Simulation summary

- Fe7Te2I10 (C2/m): r2SCAN+U+rVV10 shear modulus 8 GPa, Young's modulus 22 GPa
- Bi4Pd3CoSc4 (P-43m): r2SCAN+rVV10 calculated band gap 0.00 eV
- MnMoTeO6 (P21212): HSE06 calculated least direct gap 3.32 eV, calculated band gap with spin-orbit coupling 3.22 eV
- GeSiH2 (P213): r²SCAN net moment 0.00 μB/atom
- Ge3Te2Se (P-3m1): r2SCAN+rVV10 bulk modulus 59 GPa
- CaSnGe2Se4 (P4/mmm): r2SCAN+rVV10 bulk modulus 60 GPa
- IrCo (P-6m2): r²SCAN calculated band gap 0.00 eV
- SnPbBa (P6_3mc): r2SCAN+rVV10 density 6.82 g/cm³, energy above competing phases 32 meV/atom, cohesive energy 3.58 eV/atom
- Co2K2O5 (Cmcm): r²SCAN density 2.70 g/cm³, cohesive energy 4.15 eV/atom
- Sc2Ba2Te5 (Pnma): r²SCAN energy of formation -1.71 eV/atom
- AgTa3Si (Pc): r²SCAN net moment 0.00 μB/atom
- Y2Zr2O7 (yttrium zirconate) (Cm), (100) facet: r²SCAN surface energy 0.84 J/m2
- Ag3AlP2 (Ibam): r2SCAN+rVV10 energy of formation -0.09 eV/atom
- Fe3GaO4F4 (Pmc21): r2SCAN+U gain of a spin spiral over the lowest collinear order 6.7 meV per magnetic atom, twist of the spin spiral 292 ° per nm, period of the spin spiral 12 Å, angle from collinear of the spiral's nearest spins that turn 89 °
- Mo3Fe4O14 (I-42m): r2SCANh density 5.32 g/cm³, energy above competing phases 49 meV/atom
- RhFe3O6 (Pna2_1): r2SCAN+U gain of a non-collinear order over the lowest collinear one 5.5 meV per magnetic atom, gain of a non-collinear order with the crystal held 6.3 meV per magnetic atom, gain of a non-coplanar order over the lowest flat or collinear one 0.0 meV per magnetic atom, gain of the lowest order found, collinear or not, over the try's own 5.5 meV per magnetic atom, angle between the nearest spins that lie on no one line 18 °, net moment per magnetic atom with spins free to turn 0.50 μB
- As9F (P3): r2SCAN+rVV10 volume 36.4 Å³/atom
- Ru4V3Ta (Im-3m): r²SCAN energy of formation -0.31 eV/atom
- TiLiSCl3 (P-3): rev-vdW-DF2 net moment 0.00 μB/atom
- CoBaN (Cmcm): r²SCAN energy of formation -0.53 eV/atom
- CrB2 (chromium diboride) (I4_1/amd): r²SCAN bulk modulus 265 GPa; vs measured: CrB2 (P6/mmm): bulk modulus = 228 GPa
- Bi2Se3 (C2/m): HSE06 calculated least direct gap 0.88 eV; vs measured: Bi2Se3 (trigonal layered, R-3m): band gap = 0.2 eV (optical measurement)
- Al2CoMn5Ta4 (P-4m2): r²SCAN (remark: the magnetic order is undecided) largest atomic moment 2.96 μB, magnetisation 0.24 T, size of the spin polarisation at Fermi level 45 %, lead of parallel spins over the best other order 5 meV per magnetic atom
- IrCo3FeTh (P-6m2): r2SCAN with spin-orbit coupling, self-consistent self-consistent anisotropy constant K in r2SCAN 8.18 MJ/m³, self-consistent anisotropy energy per magnetic atom in r2SCAN 1.180 meV
- GaCo2BiO5 (P2_1/c): r2SCAN+U+rVV10 largest atomic moment 2.49 μB, magnetisation 0.00 T, lead of parallel spins over the best other order -28 meV per magnetic atom
- NiHf4B (C2/m): r²SCAN energy of formation -0.40 eV/atom
- FeF3 (ferric fluoride) (P6/mmm), transition: Néel: HSE06 fit to orders Curie-Weiss temperature by the fit to orders in HSE06 -545 K; vs measured: Curie-Weiss temperature = -600 K (hexagonal tungsten bronze, approximate)
- CuF (copper monofluoride) (P3_121): r²SCAN density 5.19 g/cm³, cohesive energy 3.45 eV/atom
- Hg2PoS (R3m): r2SCAN+rVV10 energy of formation -0.04 eV/atom
- MoGd2O5 (C2/m): r²SCAN volume 13.6 Å³/atom
- Au3BO4 (C2): r²SCAN volume 14.1 Å³/atom
- HfSr3O5 (C2): r²SCAN density 6.05 g/cm³, energy above competing phases 43 meV/atom, cohesive energy 6.19 eV/atom